DFT results

* Mg4IrCu3 in P4/mmm: hybrid DFT (HSE06) calculated bandgap 0.0 eV
* Zn3HgW2O8 in P1, under uniaxial strain of +2.4% in the [001] direction, other dimensions fixed: hybrid DFT (HSE06) calculated minimum direct band gap 2.168 eV
* KSrHgBi in F-43m: DFT (r2SCAN) D_calc 6.469 g/cm^3, average nearest-neighbor distance 3.549 Å, a-axis length 8.196 Å, mean bond length between the Bi site and its 8 nearest neighbours 3.549 Å
* In4P2AsSb in P3m1, -1% biaxial strain in the (0001) plane: PET-OMAD-S (machine-learned potential) V/N 28 A^3/atom
* NbGaN2 in P3m1: PET-MAD-S 1.6 (machine-learned potential) (remark: without LO-TO splitting) highest-frequency Γ mode without LO–TO splitting 722 cm-1
* MgV2Rh3 in P4/mmm: rSCAN mean density of states in a window of roughly ±0.2 eV centred on E_F 0.763 states/eV per atom, spin polarization P close to the Fermi level 20.58 %, maximum site-projected spin moment 1.023 μB
* FeB in P-6m2: DFT-PBEsol V/N 8 A^3/atom; vs expt.: FeB (Pnma): volume 8.23 Å³/atom (300 K, diffraction)
* PbHg2Zn2Se5 in I-4m2: hybrid DFT (HSE06) D_calc 6.604 g/cm^3, average nearest-neighbor distance 2.611 Å, a-axis length 4.257 Å, cell parameter along the c axis 31.47 Å, mean bond length between the Pb site and its 4 nearest neighbours 2.931 Å
* Cs2ThI2Br4 in C2/m: r2SCAN+D4 (remark: doubtful) directional harmonic mean hole mass ⟨1/m_h*⟩⁻¹ 1.954 m_0
* CoCN2 in R-3m: DFT (r2SCAN) formation energy per atom 0.2 eV per atom
* AuGeBi in P3m1: hybrid DFT (HSE06) lowest q = 0 optical phonon frequency ν_opt (minus sign if imaginary) 74.95 cm-1
* V3Pd2 in I4/mmm, lattice fixed to that of V3Au2: DFT-PBEsol (remark: without LO-TO splitting) highest-frequency Γ mode without LO–TO splitting 296 cm-1
* B2 IrAl, ε_biax = +0.75% in the (110) plane: DFT-PBEsol lowest q = 0 optical phonon frequency ν_opt (minus sign if imaginary) 275.0 cm-1
* MoRh2Zn in I4/mmm: DFT-PBEsol formation energy per atom -0.2 eV per atom
* Be2Si2N3Sb in C2: DFT (r2SCAN) mean bond length between the N site and its 4 nearest neighbours 1.888 Å
* Ag3As11 in Cm: DFT-PBEsol (remark: doubtful: the gap is so narrow that the bands may be inverted) directional harmonic mean hole mass ⟨1/m_h*⟩⁻¹ 0.444 m_0
* YSc4InN6 in Pm: r2SCAN+D3(BJ) (remark: doubtful: it includes the strain energy of another functional's geometry) formation energy per atom -1.8 eV per atom
* Cu2ZnSnS4 in P-42c: AM05 V/N 20 A^3/atom; vs expt.: Cu2ZnSnS4 (I-4): volume 20.02 Å³/atom (293 K, diffraction)
* LaAgPt2Zn2 in Cccm: PET-OMAD-S (machine-learned potential) G_VRH 47.67 GPa, E_Hill 127.0 GPa, polycrystalline Poisson's ratio ν (Hill average) 0.332, polycrystalline longitudinal elastic wave velocity v_l 4.022 km s⁻¹, polycrystalline transverse sound velocity 2.017 km s⁻¹, Debye temperature from elastic constants 256.4 K
* BeZn3S4 in P-43m: SevenNet-0 (machine-learned potential) K_0 75 GPa
* Hf2CSb in R-3m: DFT-PBEsol ρ(300 K) 29 micro-ohm cm
* Ag2AlAsS4 in P1: HLE17 directional harmonic mean hole mass ⟨1/m_h*⟩⁻¹ 1.544 m_0
* MgLaCu2Ge2 in P-3m1: WC mean density of states in a window of roughly ±0.2 eV centred on E_F 0.389 states/eV per atom
* CuAgZnGeS4 in I-4: DFT-PBEsol (remark: without LO-TO splitting) highest-frequency Γ mode without LO–TO splitting 362 cm-1